First-principles data

alpha-tin; AM05; length of lattice vector a: 6.556 Å; vs measured: a = 6.504 Å (diamond)
BaCuSeF [No. 129]; r2SCAN meta-GGA; length of lattice vector a: 4.221 Å; unit cell dimension c: 9.170 Å; vs measured: a = 4.239, c = 9.122 Å
K3Mo10O30 [C2/m]; HSE06+D3; length of lattice vector a: 18.202 Å; lattice parameter b: 7.475 Å; unit cell dimension c: 9.860 Å; β: 118.32 deg
Pb3O4 [P42/mbc]; r2SCAN meta-GGA; length of lattice vector a: 8.902 Å; unit cell dimension c: 6.631 Å; vs measured: a = 8.815, c = 6.563 Å (tetragonal)
PbCu2O2 [No. 15]; vdW-DF-cx; length of lattice vector a: 8.095 Å; lattice parameter b: 8.197 Å; unit cell dimension c: 6.079 Å; β: 133.08 deg; vs measured: a = 8.223, b = 8.289, c = 6.015 Å (diffraction, on the paper's own axes)
CdCl2-type cobalt chloride; PBE0; length of lattice vector a: 3.581 Å; unit cell dimension c: 19.801 Å; vs measured: a = 3.56, c = 17.44 Å (C19)
cubic zirconium tungstate [No. 198]; vdW-DF2; length of lattice vector a: 9.386 Å; vs measured: a = 9.155 Å (diffraction)
MnP-type chromium arsenide; rev-vdW-DF2; length of lattice vector a: 5.513 Å; lattice parameter b: 3.601 Å; unit cell dimension c: 6.088 Å; vs measured: a = 5.652, b = 3.465, c = 6.209 Å (powder X-ray diffraction, on the paper's own axes)
C14 CaMg2; MS2; length of lattice vector a: 6.236 Å; unit cell dimension c: 10.000 Å; vs measured: a = 6.23, c = 10.12 Å (hexagonal, phase in as-cast multiphase Mg-Ca-Mn-Zr-Y alloy, XRD)
barium magnesium fluoride (BaMgF4) [No. 36]; optB88-vdW; length of lattice vector a: 4.141 Å; lattice parameter b: 14.538 Å; unit cell dimension c: 5.841 Å; vs measured: a = 4.129, b = 14.513, c = 5.818 Å (295 K, powder X-ray diffraction, on the paper's own axes)
NaCl-type sodium iodide; DFT (PBE); length of lattice vector a: 6.530 Å; vs measured: a = 6.46 Å (300 K)
ZnWO4 [P2/c]; HSE06 hybrid DFT; length of lattice vector a: 4.697 Å; lattice parameter b: 5.751 Å; unit cell dimension c: 4.908 Å; β: 90.83 deg; vs measured: a = 4.693, b = 5.721, c = 4.928 Å (diffraction, on the paper's own axes)
Zr5Pb3 [No. 193]; B3LYP; length of lattice vector a: 8.696 Å; unit cell dimension c: 5.914 Å; vs measured: a = 8.529, c = 5.852 Å (diffraction)
BaMn2As2 [I4/mmm]; revTPSS; length of lattice vector a: 4.061 Å; unit cell dimension c: 13.239 Å; vs measured: a = 4.163, c = 13.448 Å (ThCr2Si2-type tetragonal, powder X-ray diffraction)
nickel sulfate (NiSO4) [No. 63]; optB86b-vdW; length of lattice vector a: 5.192 Å; lattice parameter b: 7.831 Å; unit cell dimension c: 6.260 Å; vs measured: a = 5.155, b = 7.842, c = 6.338 Å (diffraction, on the paper's own axes)
alpha-bismuth telluride; r2SCAN meta-GGA; length of lattice vector a: 4.419 Å; unit cell dimension c: 32.664 Å; vs measured: a = 4.387, c = 30.498 Å (rhombohedral tetradymite, hexagonal setting, powder X-ray diffraction)
rhombohedral CsGeBr3 [R3m]; vdW-DF3-opt2; length of lattice vector a: 7.806 Å; unit cell dimension c: 9.738 Å; vs measured: a = 7.899, c = 9.998 Å (powder X-ray diffraction)
Tl2Hg3S4 [No. 15]; r2SCAN meta-GGA; length of lattice vector a: 11.787 Å; lattice parameter b: 6.736 Å; unit cell dimension c: 13.343 Å; β: 113.96 deg
C1b MnPtSn; DFT (PBE); length of lattice vector a: 6.216 Å; vs measured: a = 6.263 Å (diffraction)
epsilon-iron monosilicide; DFT-LDA; length of lattice vector a: 4.369 Å; vs measured: a = 4.483 Å
hexagonal close-packed thallium; DFT (PBEsol); length of lattice vector a: 3.464 Å; unit cell dimension c: 5.500 Å; vs measured: a = 3.457, c = 5.525 Å (α)
Cd2SiO4 [Fddd]; optB86b-vdW; length of lattice vector a: 6.035 Å; lattice parameter b: 9.841 Å; unit cell dimension c: 11.912 Å; vs measured: a = 6.011 Å (single crystal, single-crystal X-ray diffraction, on the paper's own axes)
α-lithium nitride; B3LYP; length of lattice vector a: 3.603 Å; unit cell dimension c: 3.842 Å; vs measured: a = 3.66, c = 3.88 Å (C32 type (approximately))
B20 PtAl [P213]; optB86b-vdW; length of lattice vector a: 4.893 Å; vs measured: a = 4.85 Å (cubic)